Simulation summary

Crystal	Symmetry	measured	Method	Mean atomic volume [Å^3/atom]
TiO2-OI	Pbca	volume 10.72 Å³/atom (diffraction)	r²SCAN	9.6